DFT (LDA) run on BeSe2Zn [R-3m] finished: density of states within about 0.2 eV of the Fermi level = 0.223 states/eV per atom, mean Fermi velocity = 4.608 10⁵ m/s
DFT-PBEsol run on CuNiSr2 [Amm2] finished: density of states within about 0.2 eV of the Fermi level = 0.587 states/eV per atom, mean Fermi velocity = 4.109 10⁵ m/s, shear modulus (Hill average) = 17.63 GPa, Young's modulus (Hill average) = 44.57 GPa, Drude plasma energy (mean over directions) = 3.573 eV, resistivity times mean free path, ρλ (mean over directions) = 19.27 10⁻¹⁶ Ω m²
DFT (LDA) run on Hf3Co4Zn [R-3m] finished: density of states within about 0.2 eV of the Fermi level = 0.784 states/eV per atom, spin polarisation near the Fermi level = 4.33 %, largest spin moment on one atom = 0.450 μB
DFT-PBEsol run on CsCl-type CoGa, +2.25% [001]/[110] shear strain finished: density of states within about 0.2 eV of the Fermi level = 0.705 states/eV per atom, mean Fermi velocity = 2.658 10⁵ m/s, energy relative to the unstrained cell = 2.288 meV/atom, shear stress = 2.842 GPa
PBEsol+SOC run on GaRh2Ti [I4/mmm] finished: density of states within about 0.2 eV of the Fermi level = 0.317 states/eV per atom, mean Fermi velocity = 5.540 10⁵ m/s
DFT-r2SCAN run on MgSc2ZrO [P4/mmm] finished: density of states within about 0.2 eV of the Fermi level = 0.625 states/eV per atom, Drude plasma energy (mean over directions) = 3.640 eV, Drude plasma energy (in the basal plane) = 3.344 eV, Drude plasma energy (along c) = 4.170 eV, resistivity times mean free path, ρλ (mean over directions) = 14.63 10⁻¹⁶ Ω m², resistivity times mean free path, ρλ (in the basal plane) = 17.18 10⁻¹⁶ Ω m²
DFT-PBEsol run on Ag2KSbSe4 [I-42m], (100) biaxial strain, ε = +0.5% finished: density of states within about 0.2 eV of the Fermi level = 0.035 states/eV per atom, energy relative to the unstrained cell = 0.094 meV/atom, mean in-plane stress, positive in tension = 0.105 GPa
DFT-HSE06 run on InIr2Ti [P4/mmm], lattice fixed to that of ScIr2In finished: density of states within about 0.2 eV of the Fermi level = 0.295 states/eV per atom, mean Fermi velocity = 6.096 10⁵ m/s
rVV10 run on Na2Ga2S3Se [P3m1], at 3 GPa finished: density of states within about 0.2 eV of the Fermi level = 0.511 states/eV per atom
r2SCAN+SOC run on NbPdTi2 [Fm-3m] finished: density of states within about 0.2 eV of the Fermi level = 1.074 states/eV per atom, mean Fermi velocity = 2.722 10⁵ m/s
DFT-HSE06 run on C2Nb4SnZn [P-6m2] finished: density of states within about 0.2 eV of the Fermi level = 0.380 states/eV per atom
DFT-r2SCAN run on Sn2GePb5 [Pm], +4.5% biaxial strain in the (001) plane, other dimensions held finished: density of states within about 0.2 eV of the Fermi level = 0.249 states/eV per atom, energy relative to the unstrained cell = 34.93 meV/atom, mean in-plane stress, positive in tension = 2.938 GPa
DFT-PBEsol run on CCrFe2Sn [P4/mmm], -3% strain applied along the [001] axis finished: density of states within about 0.2 eV of the Fermi level = 0.853 states/eV per atom, spin polarisation near the Fermi level = -6.95 %, largest spin moment on one atom = 1.079 μB, energy relative to the unstrained cell = 14.53 meV/atom, uniaxial stress, positive in tension = -14.12 GPa
PBEsol+SOC run on NiPt [R-3m] finished: density of states within about 0.2 eV of the Fermi level = 1.515 states/eV per atom, largest spin moment on one atom = 0.753 μB, largest orbital moment on one atom, in size = 0.057 μB; vs measured: Ni0.5Pt0.5 (alloy, Fm-3m): ordered moment = 0.28 μB (for Ni, magnetic diffuse neutron scattering)
DFT-r2SCAN run on CGaTa3 [Cmcm] finished: density of states within about 0.2 eV of the Fermi level = 0.357 states/eV per atom
WC run on AlPd [Pm-3m], lattice fixed to that of PdCu finished: density of states within about 0.2 eV of the Fermi level = 0.294 states/eV per atom, mean Fermi velocity = 10.29 10⁵ m/s